Calculated properties

Within SevenNet-l3i5 (machine-learned potential), In4P3As (space group Amm2) is found to have an average volume per atom of 27.2 Å3/atom.
SbAgSn2Al2 (space group #187) was studied in DFT-PBEsol, where its average volume per atom equals 22.0 Å3/atom.
rock-salt LaSb (space group Fm-3m) (+2% biaxial strain in the (001) plane, other dimensions held) was studied in DFT-PBE, where its mean nearest-neighbour (NN) spacing equals 3.273 Å, its shortest bond length from Sb to its first coordination sphere equals 3.273 Å and its maximum distance from Sb to its first-shell neighbors equals 3.338 Å.
Within EAM (force field), CsCl-type TiCu (initial space group P4/mmm) is found to have an energy relative to the P-6m2 phase of -66.83 meV per atom.
Ag5AuSn2 (space group #25) was studied in rSCAN, where its electronic density of states near the Fermi level (within about 0.2 eV) equals 0.284 states/eV per atom.
Li2Mn3GaO8 (space group #166) was studied in LAK, where its magnetic moment equals 0.57 Bohr magnetons per atom.
Within DFT-PBE, ScIn2GaO6 (space group #146) (under biaxial strain of -2% in the (0001) plane) is found to have a strain along the (0001) plane normal of 1.898 %.
Within PET-OMat-S (machine-learned potential), Ti2ZrMoSi4 (space group Pmm2) is found to have a lowest Γ-point phonon frequency excluding acoustic modes (imaginary reported as negative) of 44.21 cm-1.
A two-dimensional crystal of MnSb2F12 (uniaxial ΔL/L0 = -0.75% along the in-plane direction orthogonal to a shortest lattice vector) was studied in DFT-PBEsol, where its magnetic moment equals 0.33 Bohr magnetons per atom.
Within MACE-MPA-0 (machine-learned potential), Rb2FBr (space group #127) (-1% [100] uniaxial strain) is found to have a strain energy per atom of 0.278 meV per atom and an applied uniaxial stress (σ > 0 for tension) of -0.278 GPa.
In the lab, CoPd (alloy, Fm-3m) shows a saturation moment per atom of 1.165 μB (magnetic induction). CoPd (space group #166) was studied in DFT-PBEsol, where its magnetic moment equals 1.09 Bohr magnetons per atom.
In6P3As2Sb (space group #115) was studied in SevenNet-l3i5 (machine-learned potential), where its average volume per atom equals 29.1 Å3/atom.
Within HSE06@PBE, GaAlAs2 (space group Cm) is found to have a calculated E_gap of 1.66 eV.
As measured, unstrained MgSiN2 (wurtzite-type superstructure, orthorhombic, Pna21) has a band gap of 5.6 eV (powder, X-ray absorption and emission spectroscopy). magnesium silicon nitride (space group #160) (under biaxial strain of +1.5% in the (0001) plane) was studied in DFT (LDA), where its calculated E_gap equals 1.67 eV.
A two-dimensional crystal of ordered In0.75Ga0.25Se was studied in DFT-PBEsol, where its calculated min. direct gap equals 1.738 eV.
Y3CdAlS7 (space group P63) was studied in DFT-PBE (remark: doubtful), where its harmonic mean of the directional hole effective masses equals 0.899 m0.
Within DFT (r2SCAN), MoSn (space group P213) is found to have an average volume per atom of 18.5 Å3/atom.
Within DFT-PBEsol, Si8CGe7 (space group #5) (under biaxial strain of -0.75% in the (001) plane) (remark: doubtful: the gap is so narrow that the bands may be inverted) is found to have an effective mass of electrons of 0.27 m0.
Within MACE-MPA-0 (machine-learned potential), HfGeSi2O8 (space group P3) is found to have an average volume per atom of 18.8 Å3/atom.
Experiment gives KCl (Fm-3m) a Poisson's ratio of 0.277 (isotropic average of measured elastic constants), a longitudinal speed of sound of 3.88 km/s (sylvite), a transverse speed of sound of 2.183 km/s (rock salt, single crystal, 297 K, Hill average of single-crystal elastic constants, resonance) and a Debye temperature of 235 K (cubic). rock-salt KCl (space group Fm-3m) was studied in DFT-PBEsol, where its Poisson's ratio νH in the Hill approximation equals 0.272, its vL (polycrystal) equals 3.973 km s⁻¹, its polycrystalline shear wave velocity equals 2.223 km s⁻¹ and its elastic Debye temperature θD equals 236.3 K.
Within DFT (r2SCAN), VWO5 (space group Pmn21) (-2.4% biaxial strain in the (001) plane) is found to have an electronic density of states near the Fermi level (within about 0.4 eV) of 0.157 states/eV per atom, a spin polarization ratio near the Fermi energy of 74.62 %, a largest atomic spin magnetic moment of 0.867 μB, a strain energy per atom of 12.92 meV per atom and an average in-plane stress (σxx + σyy)/2 (tensile > 0) of -5.807 GPa.
Li2BiVO6 (space group #83) was studied in DFT (LDA), where its average volume per atom equals 10.8 Å3/atom.
Within SevenNet-0 (machine-learned potential), Sn3SO6 (space group #63) (pressurized to 2 GPa) is found to have an average volume per atom of 16.9 Å3/atom.
Within DFT-PBEsol, TiSi3O8 (space group #156) (-1.2% [1-100] uniaxial strain) is found to have an avg. transverse strain εT of 0.414 %.